Computed values

Q: What does PET-OMat-S (machine-learned potential) give for Eu₂CrMnSb₄ in Imm2?
A: The ΔEf is -0.45 eV per atom.

Task: estimate the DFT (LDA) result for Ta₂Si₃C₃Sn₂ in R3m (remark: doubtful: it includes the strain energy of another functional's geometry).
Answer: ΔEf 0.54 eV per atom

Q: What does PBE+U give for GdNi6As4 in P-6m2?
A: The ΔEf is -0.46 eV per atom.

Task: estimate the DFT-PBE result for hexagonal YPdAl in P-62m (remark: doubtful: it includes the strain energy of another functional's geometry).
Answer: ΔEf -0.87 eV per atom

Q: What does PET-OMat-S (machine-learned potential) give for Zr₂Si₄CGe₅ in P3m1?
A: The ΔEf is 0.25 eV per atom.

Task: estimate the r2SCAN+rVV10 result for VPtSi in P-62m (remark: not the ground state; doubtful: it includes the strain energy of another functional's geometry).
Answer: ΔEf -0.72 eV per atom

Q: What does SCAN give for Li3La in Pm-3m?
A: The ΔEf is 0.26 eV per atom.

Q: What does WC give for a freestanding sheet of TiSn₂S₃Se₃?
A: The ΔEf is -0.60 eV per atom.

Q: What does DFT-r2SCAN give for WAl₂B₂ in Imm2 (remark: doubtful: it includes the strain energy of another functional's geometry)?
A: The ΔEf is 0.10 eV per atom.

Task: estimate the PET-MAD-S 1.6 (machine-learned potential) result for WMo₂ in Fmmm.
Answer: ΔEf 0.00 eV per atom

Task: estimate the PET-OMAD-S (machine-learned potential) result for BiScPI in P3m1 (remark: doubtful: it includes the strain energy of another functional's geometry).
Answer: ΔEf -0.31 eV per atom

Task: estimate the DFT-PBE result for LaFe₄Sb₁₂ in Im-3.
Answer: ΔEf -0.20 eV per atom

Task: estimate the PBE+U result for Rb₂CdFeF₆ in P4/mmm.
Answer: ΔEf -2.75 eV per atom

Task: estimate the SCAN result for GaAsP₂Te₆ in P2₁ (remark: doubtful: it includes the strain energy of another functional's geometry).
Answer: ΔEf 0.12 eV per atom

Q: What does DFT-PBE give for Ba₂TiPbO₆ in Amm2 (remark: doubtful: it includes the strain energy of another functional's geometry)?
A: The ΔEf is -2.35 eV per atom.

Task: estimate the DFT-r2SCAN result for Zr₃Ti₃CrN₇ in Cm (remark: doubtful: it includes the strain energy of another functional's geometry).
Answer: ΔEf -1.75 eV per atom

Q: What does PBE+U give for CaYVO4 in Cmcm?
A: The ΔEf is -3.17 eV per atom.

Q: What does DFT-PBEsol give for Y₂Sc₄AlN₇ in I4mm?
A: The ΔEf is -1.79 eV per atom.

Q: What does PET-OMAD-S (machine-learned potential) give for L10 AuCu?
A: The ΔEf is -0.06 eV per atom.
Experiment gives it a formation enthalpy of -18 kJ/mol (at 320 K, by liquid tin solution calorimetry).

Q: What does DFT-PBEsol give for Cd₄Sn₃Pb in I-42m?
A: The ΔEf is 0.12 eV per atom.

Task: estimate the DFT-PBE result for Pt₂Ni₂GeSi₃ in Pm (remark: doubtful: it includes the strain energy of another functional's geometry).
Answer: ΔEf -0.49 eV per atom

Task: estimate the DFT-PBE result for InGaS₃ in R3c.
Answer: ΔEf -0.51 eV per atom

Q: What does DFT-PBEsol give for Ta₃Nb₃C₄ in P3m1?
A: The ΔEf is -0.42 eV per atom.

Q: What does DFT-PBE give for TaW₂Mo₂ in Cm (remark: doubtful: it includes the strain energy of another functional's geometry)?
A: The ΔEf is -0.08 eV per atom.

Q: What does DFT (LDA) give for ZrTiSiN in R3m?
A: The ΔEf is -1.30 eV per atom.

Q: What does SevenNet-l3i5 (machine-learned potential) give for CaRu₂HfO₆ in R32?
A: The ΔEf is -1.85 eV per atom.

Q: What does SevenNet-0+D3(BJ) (machine-learned potential) give for Hg3PO4I in P213?
A: The ΔEf is -1.16 eV per atom.

Task: estimate the DFT-PBE result for LiAgO in F-43m.
Answer: ΔEf -0.64 eV per atom

Task: estimate the DFT-PBE result for HgSb₃ in I4/mmm.
Answer: ΔEf 0.22 eV per atom

Q: What does DFT-PBE give for In₃Ga₂ in C2/m?
A: The ΔEf is 0.03 eV per atom.

Task: estimate the DFT (LDA) result for PbSnTi₂O₆ in P4/mmm.
Answer: ΔEf -2.72 eV per atom

Task: estimate the DFT-PBE result for AlB2-type tungsten diboride.
Answer: ΔEf -0.09 eV per atom